{"compound": "orthorhombic Mn5H2F8", "space_group": "Pmn2_1", "method": "r2SCAN+U", "volume per atom [Å^3/atom]": 12.5}
{"compound": "Be5Al", "space_group": "F-43m", "method": "DFT (r2SCAN)", "volume per atom [Å^3/atom]": 9.2}
{"compound": "hexagonal CaEu2H6 (calcium europium hydride)", "space_group": "P-6", "method": "r2SCAN+rVV10", "volume per atom [Å^3/atom]": 12.6}
{"compound": "Cs3Cu2Br2Cl3", "space_group": "R32", "method": "r2SCAN+rVV10", "volume per atom [Å^3/atom]": 31.9}
{"compound": "trigonal Cs4Co2Al2O9 (cesium cobalt aluminum oxide)", "space_group": "P-3", "method": "r2SCAN+U", "volume per atom [Å^3/atom]": 20.5}
{"compound": "CuAs2F7", "space_group": "Cm", "method": "r2SCAN+rVV10", "volume per atom [Å^3/atom]": 14.9}
{"compound": "rhombohedral Pd-Pb-Sn compound Pd2PbSn3", "space_group": "R3m", "method": "DFT (PBEsol)", "volume per atom [Å^3/atom]": 23.0}
{"compound": "tetragonal PrCo9Si2 (praseodymium cobalt silicide)", "space_group": "I4_1/amd", "method": "DFT (r2SCAN)", "volume per atom [Å^3/atom]": 12.6}
{"compound": "orthorhombic nickel selenate", "space_group": "Cmcm", "experimental value": "volume = 11.58 Å³/atom (diffraction)", "method": "DFT (PBE)", "volume per atom [Å^3/atom]": 12.1}
{"compound": "Cs2YIO6", "space_group": "Fm-3m", "method": "DFT (PBE)", "volume per atom [Å^3/atom]": 15.8}
{"compound": "hexagonal V3O2N2H", "space_group": "P-6m2", "method": "DFT (PBE)", "volume per atom [Å^3/atom]": 8.3}
{"compound": "rhombohedral FeMoCl6 (iron molybdenum chloride)", "space_group": "R-3", "method": "r2SCAN+U+rVV10", "volume per atom [Å^3/atom]": 21.6}